Computed values

In<sub>4</sub>Ba<sub>5</sub>Te<sub>4</sub>S<sub>7</sub> (Imm2) was studied in r2SCAN, where its cell length a equals 4.410 angstrom, its lattice parameter b equals 39.483 angstrom and its cell length c equals 7.431 angstrom. As measured, it has a = 4.376, b = 39.11, c = 7.345 Å (293 K, diffraction, on the paper's own axes).
Within vdW-DF2, potassium fluoride (Fm-3m) (remark: without LO-TO splitting) is found to have a highest Γ-point phonon frequency of 194 1/cm. In experiments on it, the highest zone-centre phonon is 185.8 cm⁻¹.
empressite (AgTe) (geometry optimized with r2SCAN) was studied in DD-RSH-CAM (remark: without spin–orbit coupling, which may invert its bands), where its calculated band gap equals 0.81 eV. Experimentally, it has a band gap of 0.73 eV (orthorhombic).
Within vdW-DF3-opt2, monoclinic gallium(III) sulfide (Cc) (remark: without LO-TO splitting) is found to have a highest Γ-point phonon frequency of 383 1/cm. Experimentally, it has a highest zone-centre phonon of 411 cm⁻¹ (powder, infrared spectroscopy).
Within AM05, fluorite uranium dioxide is found to have a mean atomic volume of 12.8 A^3/atom. Measurements on it find a volume of 13.63 Å³/atom (diffraction).
galaxite (manganese aluminate) was studied in SCAN, where its cell length a equals 8.179 angstrom. In experiments on it, a = 8.258 Å (galaxite, spinel, 298 K, X-ray diffraction).
Within revPBE, A15 triniobium aluminide (Pm-3n) is found to have a heat of formation of -0.19 eV atom⁻¹. Experimentally, Nb3Al (Pm-3n) has a formation enthalpy of -77 kJ/mol (powder, 298 K, Knudsen effusion vapour pressure).
CdNa<sub>2</sub>Ge<sub>2</sub>S<sub>6</sub> (Cc) was studied in r2SCAN, where its heat of formation equals -0.82 eV atom⁻¹.
B1 lead selenide was studied in HSE06, where its ω<sub>max</sub>(Γ) with LO-TO splitting equals 147 1/cm and its ν<sub>LO</sub>(Γ) equals 147 1/cm. When it is measured, the zone-centre LO phonon is 133 cm⁻¹ (NaCl type, 300 K).
Ce3Ga3Ge2O10S3 (P-62c) was studied in HSEsol, where its net magnetization equals 0.14 μB/atom.
chalcopyrite silver indium selenide (using the r2SCAN-rVV10 relaxed structure) was studied in r2SCANh, where its calculated band gap equals 0.94 eV. As measured, AgInSe2 (I-42d) has a band gap of 1.25 eV (chalcopyrite).
Within MS2, cubic scandium oxide (Ia-3) is found to have a G<sub>iso</sub> of 85.3 GPa, a polycrystalline Young's modulus E of 221 GPa, a Poisson's ratio (polycrystalline average) of 0.295, a C<sub>11</sub> of 283 GPa, a C<sub>12</sub> of 128 GPa and a C<sub>13</sub> of 128 GPa. Measurements on it find a shear modulus of 90.5 GPa (on a polycrystal), a Young's modulus of 200 GPa (cubic) and a Poisson's ratio of 0.288 (polycrystal, 99.8% dense, ultrasonic pulse-echo).
rock-salt silver fluoride (Fm-3m) was studied in r2SCAN0 (remark: without LO-TO splitting), where its highest Γ-point phonon frequency equals 187 1/cm. In experiments on it, the zone-centre TO phonon is 5.1 THz, or 170 cm⁻¹ (NaCl structure).
Within LDA, cotunnite-type PbBr2 (Pnma) is found to have a cell length a of 7.814 angstrom, a lattice parameter b of 4.615 angstrom and a cell length c of 9.404 angstrom. In the lab, it shows a = 8.068, b = 4.767, c = 9.466 Å (diffraction, on the paper's own axes).
Within r2SCAN+rVV10, C15 Zn<sub>2</sub>Hf is found to have a net magnetization of 0.34 μB/atom.
Within B3LYP, orthorhombic germanium disulfide (remark: it relaxed far from the starting structure) is found to have a calculated band gap of 3.54 eV. When GeS2 (phase not stated) is measured, the band gap is 3.4 eV.